At the DFT-HSE06 level, Hf2ZrWN4 [Pmm2] shows a calculated band gap of 0.00 eV.

At the HISS level, Ba2CrO6Sb [#12] (constrained to the Sr2CrSbO6 lattice) shows a calculated band gap of 4.37 eV.

At the HSEsol+SOC level, Cr2MoVN4 [P3m1] (+1.6% biaxial strain in the (0001) plane) shows a calculated band gap of 0.00 eV.

According to DFT-HSE06, BiO4P [#63] (under 8 GPa pressure) has a calculated band gap of 5.17 eV. When BiO4P (P21/c) at ambient pressure is measured, the band gap is 4.49 eV (powder, diffuse reflectance).

According to DFT-HSE06, CaGeHfO5 [#15] has a calculated band gap of 5.63 eV.

At the AM05 level, β′-MoO3 [#14] shows a calculated band gap of 1.65 eV. Measurements on MoO3 (Pnma) find a band gap of 2.8 eV (powder, diffuse reflectance).

According to r2SCAN+rVV10, BaNi3 [#166] (uniaxial ε_[0001] = +2%, ε⊥ = 0) has a calculated band gap of 0.00 eV.

According to DD-RSH-CAM, GaPtTa [#216] has a calculated band gap of 1.16 eV.

According to DFT-HSE06, AsB2P [#160] (periodic 4/4 multilayer) has a calculated band gap of 1.59 eV.

According to evGW0@r2SCAN, NaS2Y [#166] has a calculated band gap of 4.06 eV. In the lab, NaS2Y (R-3m) shows a band gap of 4.01 eV (doped, band edge in photoluminescence excitation).

At the mBEEF level, In6Ir [#123] (-3% (001) biaxial strain, out-of-plane dimension fixed) shows a calculated band gap of 0.00 eV.

According to DFT-r2SCAN, FrOsF6 [R-3m] (-1% biaxial strain in the (10-10) plane) has a calculated band gap of 2.14 eV.